DFT results

GGA-PBEsol predicts that monoclinic CsLuC2O6 in C2/c, no. 15 (+1% uniaxial strain along [100]) has an electron band mass of 1.04 m₀. PET-MAD-S 1.6 (machine-learned potential) gives CuPt-ordered GaAlAs2 in R3m, no. 160 an atomic volume of 23 A^3/atom. rev-vdW-DF2 gives rhombohedral CdGePSb in R3m, no. 160 an atomic volume of 29 A^3/atom. GGA-PBE predicts that Li2NiCuO4 in P2/m has a mean density of states in a window of roughly ±0.2 eV centred on E_F of 0.149 states/eV per atom. PET-OMat-S (machine-learned potential) gives tetragonal ZnSiAs2 in I-42d, no. 122 (on the lattice of CdSiAs2) a lowest Γ-point phonon frequency excluding acoustic modes (imaginary reported as negative) of 74.02 cm⁻¹. GGA-PBEsol predicts that monoclinic In3GaPAs3 in Pm, no. 6 (+2.4% biaxial strain in the (100) plane, other dimensions held) has an average distance from each atom to its closest neighbor of 2.557 angstrom, a shortest bond length from In to its first coordination sphere of 2.574 angstrom and a largest In–ligand distance in the first coordination shell of 2.688 angstrom. GGA-PBEsol predicts that rock-salt GeSe in Fm-3m, no. 225 has an atomic volume of 21 A^3/atom. In the lab, GeSe (Pnma) shows a volume of 22.91 Å³/atom (diffraction). r²SCAN gives monoclinic PbSi3C2Ge2 in Pm, no. 6 a mean Pb-site bond distance (CN = 3) of 2.337 angstrom. GW (G₀W₀@PBE) predicts that tausonite (SrTiO3) (at 12 GPa) has a theoretical E_g^dir of 3.735 eV. Measurements on SrTiO3 (cubic perovskite, Pm-3m) at ambient pressure find a smallest direct gap of 3.75 eV. EAM (force field) gives orthorhombic Co4Pd3Ni in Amm2, no. 38 (-2% biaxial strain in the (001) plane) a strain energy of 7.406 meV/atom and a ⟨σ_∥⟩ (tension positive) of -4.596 GPa. MACE-MPA-0 (machine-learned potential) gives rutile-type CaBr2 (-1% uniaxial strain along [110]) an atomic volume of 34 A^3/atom. Measurements on unstrained CaBr2 (Pnnm) find a volume of 32.74 Å³/atom (diffraction). GGA-PBEsol predicts that B2 HfCo in Pm-3m, no. 221 (remark: not the ground state; doubtful) has a mean density of states in a window of roughly ±0.2 eV centred on E_F of 1.002 states/eV per atom, a maximum local spin moment of 0.718 Bohr magnetons, a directionally averaged bare plasma frequency of 5.627 eV and a direction-averaged ρλ of 6.835 10⁻¹⁶ Ω m². r²SCAN predicts that rhombohedral NaAuC2N2 in R-3, no. 148 (at 7.5 GPa) has an electron band mass of 0.08 m₀. GGA-PBEsol gives Ca2In in Pnma a mean density of states in a window of roughly ±0.4 eV centred on E_F of 0.782 states/eV per atom. vdW-DF-cx gives trigonal MgCdSSe in P3m1, no. 156 (on the lattice of MgZnSSe) a lowest Γ-point phonon frequency excluding acoustic modes (imaginary reported as negative) of 41.03 cm⁻¹. SevenNet-0 (machine-learned potential) predicts that MoReC2Se2 in P2/m (remark: doubtful: it relaxed to a cell whose proportions differ from the given one's by over 8%) has a formation energy per atom of 0.6 eV atom⁻¹.